DFT results

Crystal  Space group  System  Theory  Remark  Result  experiment
BaIrSi  Cmce  -  r2SCAN  -  volume 26 Å³/atom  -
CsSc5Al2Hf2N10  P-3m1  -  r2SCAN+rVV10  -  formation enthalpy -1.9 eV/atom  -
ScZr₂Ru₄Bi (112) surface  I4/mmm  -  r2SCAN+rVV10  -  surface energy γ 2.4 J/m^2  -
Cd4Zn12Se15  I-43m  -  r2SCAN  -  formation enthalpy -0.8 eV/atom  -
Tm₆MgSb₂  P6̄2m  -  r2SCAN  -  density ρ 8.64 g/cm^3; E_compound − E_competing phases 76 meV per atom; D(E_F) 0.68 per eV per atom  -
CuGaSiTe₄ (100) surface  I4̄  slab: large  the study of adsorption in HSE06+D4 (starting from r2SCAN+rVV10's structures)  -  CO adsorption energy (HSE06+D4) -0.77 eV  -
Mg₁₄Rh₆IrCu₂₁  P1  -  r2SCAN  -  formation enthalpy -0.2 eV/atom  -
Sc₆InHf₂As₃S₉  P3̄m1  -  r2SCAN  -  volume 25 Å³/atom  -
D022 vanadium trialuminide  -  -  r2SCAN  -  formation enthalpy -0.3 eV/atom  formation enthalpy -111 kJ/mol (at 298 K, by calorimetry)
Sc₃MgB₄H  P3m1  -  r2SCAN  -  formation enthalpy -0.7 eV/atom  -
K₃Na₂Ag₃Sn₄O₁₂ (101) surface  C2/m  -  r2SCAN  -  IP 4.5 eV  -
Ti₆GaC₃  P2₁/m  -  r2SCAN  the magnetic order is undecided  largest local moment 0.09 μB; saturation magnetic polarisation J_s 0.04 T; magnitude of the spin polarisation of the Fermi-level density of states 9 %  -
Ge₂As₂Te₅  P3̄m1  -  r2SCAN+D4  -  volume 27 Å³/atom  -
Ni₉RuCu₂ (101̄0) surface  P3̄m1  -  r2SCAN  -  surface energy γ 2.3 J/m^2  -
wurtzite beryllium selenide  -  As on the Se site  the study of a defect (r2SCAN+rVV10, along one configuration coordinate)  -  RT width of the acceptor PL band 0.39 eV; total Huang-Rhys (HR) factor of the defect centre 6.5  -
Au2Zr5N4  P-3m1  -  r2SCAN  -  net magnetic moment μ 0.0 μB/atom  -
Co₃Pt₄Si  Cmmm  -  r2SCAN  -  volume 14 Å³/atom  -
TcN (technetium mononitride)  Pm3̄m  -  r2SCAN  -  net magnetic moment μ 0.0 μB/atom  -
GdMgBO₄  P2₁/c  -  r2SCAN  -  density ρ 5.45 g/cm^3; cohesive energy (E_coh) 6.44 eV/atom  -
Na₂TiGeO₅  P4/nmm  -  r2SCAN  -  hole self-trapping energy 0.51 eV; hole polaron level depth (ε_pol − E_VBM) 1.63 eV  -
Ni₂Si₄O₁₁  P1  -  r2SCAN+U  -  volume 13 Å³/atom  -
HgCd₇Te₈  F4̄3m  -  r2SCAN+rVV10  -  volume 35 Å³/atom  -
Zr₂Nb₂Mn₃Fe₃Si₂ (112̄0) surface  P6̄m2  -  r2SCAN  -  vacuum work function 4.1 eV  -
Bi₃Sb₅O₁₂  I4̄3m  -  r2SCAN+rVV10, with faces that a learned potential relaxed and DFT didn't  -  formation energy of a 5 nm nanoparticle from MLIP-relaxed slabs (no DFT relaxation) -1.344 eV/atom  -